Compound  Symmetry  Case  Theory  Remark  Result  measured
LiMgFeO3  No. 5  point defect Mn_Fe, 1 out of 8  r²SCANh  -  calculated widest gap near the Fermi level 2.260 eV; calculated gap between filled and empty levels 2.260 eV; net spin moment of the cell 1 μB; largest spin moment on one atom 4.098 μB  -
CsFeMo2O8  No. 147  point defect Li_i^{0}, supercell of 36 atoms  r²SCAN+rVV10  not the ground state  calculated widest gap near the Fermi level 1.838 eV; calculated gap between filled and empty levels 0.024 eV  -
Cd2Zn2STe3  Pm  neutral Te-on-S antisite, 32-atom cell  HSE12s  -  calculated widest gap near the Fermi level 1.883 eV; calculated gap between filled and empty levels 1.883 eV  -
NpIn3  Pm-3m  Y substituting for Np, 1 in 8  HSE06+SOC  doubtful: the moment doesn't fit the electron count, so bands are partly filled on this k-mesh  calculated widest gap near the Fermi level 0.867 eV; net spin moment of the cell 3.661 μB; largest spin moment on one atom 3.537 μB; largest orbital moment on one atom, in size 5.156 μB  -
Ag3VTe4  No. 31  point defect Ta_V, 1 out of 4  HSE06 hybrid DFT  -  calculated widest gap near the Fermi level 0.728 eV; calculated gap between filled and empty levels 0.728 eV  -
ordered AlAs0.8Sb0.2  No. 8  point defect v_Sb^{0}, supercell of 50 atoms  HSE06 hybrid DFT  -  calculated widest gap near the Fermi level 0.638 eV; calculated gap between filled and empty levels 0.638 eV; net spin moment of the cell 1 μB; largest spin moment on one atom 0.065 μB  -
AcPtI  -  point defect Br_I in a sheet, 25% Br doping  HSE12  -  calculated widest gap near the Fermi level 1.042 eV; calculated gap between filled and empty levels 1.042 eV  -
AgTe3I  No. 53  -  HSE06 hybrid DFT  -  calculated widest gap near the Fermi level 1.739 eV; calculated gap between filled and empty levels 1.739 eV  -
ZrGe2O6  No. 15  point defect Bi_Zr, 1 out of 4  DD-RSH-CAM  -  calculated widest gap near the Fermi level 3.506 eV; calculated gap between filled and empty levels 2.925 eV; net spin moment of the cell 1 μB; largest spin moment on one atom 0.235 μB  -
BiSF  No. 62  point defect v_F^{0}, supercell of 24 atoms  HSE06+D3(BJ)  -  calculated widest gap near the Fermi level 1.726 eV; calculated gap between filled and empty levels 0.000 eV  -
HgZn5Se6  No. 1  point defect v_Se^{0} (site 3 of 6), supercell of 24 atoms  r2SCAN meta-GGA  -  calculated widest gap near the Fermi level 1.260 eV; calculated gap between filled and empty levels 1.260 eV  -
monoclinic Rb2KYF6  -  point defect v_F^{0} (site 2 of 3), supercell of 40 atoms  HISS  -  calculated widest gap near the Fermi level 7.428 eV; calculated gap between filled and empty levels 1.401 eV; net spin moment of the cell 1 μB; largest spin moment on one atom 0.045 μB  -
AgTaO3  No. 167  -  HSE06 hybrid DFT  -  calculated widest gap near the Fermi level 3.309 eV; calculated gap between filled and empty levels 3.309 eV  -
ordered In0.625Al0.375N  No. 6  -  DFT (PBEsol)  -  calculated widest gap near the Fermi level 0.776 eV; calculated gap between filled and empty levels 0.776 eV  -
Al7P5As2  R3m  -  TASK  -  calculated widest gap near the Fermi level 2.119 eV; calculated gap between filled and empty levels 2.119 eV  -
ordered Ga0.6Al0.4P0.2As0.8  No. 1  point defect S_As (site 4 of 4), 1 out of 12  HSE06 hybrid DFT  -  calculated widest gap near the Fermi level 1.886 eV; calculated gap between filled and empty levels 0.000 eV  -
Zn2In2O5  R3m  Se substituting for O (site 5 of 5), 1 in 20  r²SCAN+rVV10  -  calculated widest gap near the Fermi level 0.796 eV; calculated gap between filled and empty levels 0.796 eV  Zn2In2O5 (phase not stated): band gap = 2.9 eV (3.6e+20 carriers per cm³)
chalcopyrite AgInTe2  -  point defect Hf_In, 1 out of 8  HSE06 hybrid DFT  doubtful: the moment doesn't fit the electron count, so bands are partly filled on this k-mesh  calculated widest gap near the Fermi level 1.146 eV; calculated gap between filled and empty levels 0.000 eV; net spin moment of the cell 0.750 μB; largest spin moment on one atom 0.386 μB  undoped AgInTe2 (I-42d): band gap = 0.96 eV
ordered InSe0.75S0.25  No. 6  point defect v_S^{0}, supercell of 32 atoms  sX-LDA  -  calculated widest gap near the Fermi level 0.798 eV; calculated gap between filled and empty levels 0.798 eV  -
NaCdVO4  Cmcm  P substituting for O (2-fold site), 1 in 16  r²SCAN+rVV10  doubtful  calculated widest gap near the Fermi level 1.133 eV  -
ordered Mg0.5Zn0.5O  No. 122  biaxially strained by +0.75% in the (001) plane  r²SCANh  -  calculated widest gap near the Fermi level 3.392 eV; calculated gap between filled and empty levels 3.392 eV  Mg0.5Zn0.5O (alloy): band gap = 4.5 eV (film)
SrZn2O3  No. 71  point defect Hg_Zn, 1 out of 18  DFT (PBEsol)  -  calculated widest gap near the Fermi level 0.983 eV; calculated gap between filled and empty levels 0.983 eV  -
KAuI4O12  No. 1  point defect Sn_I (site 3 of 4), 25% Sn doping  HSE06 hybrid DFT  -  calculated widest gap near the Fermi level 1.951 eV; calculated gap between filled and empty levels 0.000 eV  -
Cs2BaSn2S4  No. 12  -  HSE06 hybrid DFT  -  calculated widest gap near the Fermi level 1.382 eV; calculated gap between filled and empty levels 1.382 eV  -
monoclinic ZnP2  -  point defect Ni_P (site 3 of 4), 1 out of 16  DFT (PBEsol)  -  calculated widest gap near the Fermi level 0.460 eV; calculated gap between filled and empty levels 0.000 eV  undoped ZnP2 (beta, monoclinic, P21/c): band gap = 1.6 eV (exciton optical spectroscopy)
ordered Ga0.625Al0.375As0.5Sb0.5  No. 8  -  HSE06 hybrid DFT  -  calculated widest gap near the Fermi level 0.763 eV; calculated gap between filled and empty levels 0.763 eV  -
Sr2SnO4  No. 64  -  r²SCAN-L  -  calculated widest gap near the Fermi level 3.283 eV; calculated gap between filled and empty levels 3.283 eV  optical gap = 4.6 eV (roughly, at an unstated temperature, by optical absorption)
CuGaCl2I2  No. 1  point defect Se_Cl (site 1 of 2), 1 out of 12  GW (G0W0 from r²SCAN)  -  calculated widest gap near the Fermi level 2.027 eV; calculated gap between filled and empty levels 1.625 eV  -
ordered Hf0.25Zr0.75SSe  No. 143  point defect Sb_S (next to 1 Hf and 2 Zr), 1 out of 12  DD-RSH-CAM  doubtful  calculated widest gap near the Fermi level 0.542 eV; calculated gap between filled and empty levels 0.542 eV  -
OsHCl6  No. 12  -  SCAN+rVV10  -  calculated widest gap near the Fermi level 0.869 eV; calculated gap between filled and empty levels 0.869 eV  -
CdSnO3  No. 62  vanadium substitutional on Sn, 1 out of 8  N12  -  calculated widest gap near the Fermi level 1.415 eV; calculated gap between filled and empty levels 0.000 eV  undoped CdSnO3 (Pnma): band gap = 3.0 eV (powder)
Ga2Te5  No. 87  -  DD-r²SCANH  -  calculated widest gap near the Fermi level 1.652 eV; calculated gap between filled and empty levels 1.652 eV  Ga2Te5 (I4/m): smallest direct gap = 1.36 eV (film, optical absorption corrected for scattering)